- orthorhombic strontium scandate in Ama2, -0.5% equibiaxial strain in (010): r2SCAN V/N 17 A^3/atom
- tetragonal MgZn$_{2}$WAs$_{4}$ in I$\bar{4}$2m: MACE-MPA-0 (machine-learned potential) V/N 24 A^3/atom
- CdHg3Zn4Te8 in P3m1: PET-OMat-S+D3(BJ) (machine-learned potential) V/N 32 A^3/atom
- trigonal HfSnO in P3m1: LDA V/N 20 A^3/atom
- monoclinic YScC in P2/m: r2SCAN V/N 20 A^3/atom
- orthorhombic Ir$_{2}$RhAl$_{3}$ in Cmmm, +1% equibiaxial strain in (001): MACE-MPA-0 (machine-learned potential) V/N 14 A^3/atom
- MgWO4 in P21/c: HSE06 V/N 27 A^3/atom [experimental value: MgWO4 (P2/c): volume 10.98 Å³/atom (diffraction)]
- cubic IrAg$_{7}$ in Fm$\bar{3}$m, -1.5% equibiaxial strain in (001): PBEsol V/N 16 A^3/atom